{"formula": "Cd3HgSeTe3", "sg": "Pmm2", "xc": "DFT-HSE06", "theoretical Eg [eV]": 0.97}
{"formula": "C1 Zn1 Zr2", "sg": "R-3m", "xc": "HSEsol", "theoretical Eg [eV]": 0.00}
{"formula": "B20 PtAl", "sg": "P2_13", "case": "+1.6% biaxial strain in the (111) plane, other dimensions held", "xc": "DFT-HSE06", "theoretical Eg [eV]": 0.00, "experiment": "unstrained PtAl (P213): band gap = 0 eV (a metal, no gap)"}
{"formula": "cesium auride", "sg": "Fm-3m", "xc": "ωB97X", "theoretical Eg [eV]": 6.12, "experiment": "CsAu (Pm-3m): optical gap = 2.5 eV (strong excitonic absorption threshold, weaker absorption at lower energies, optical absorption)"}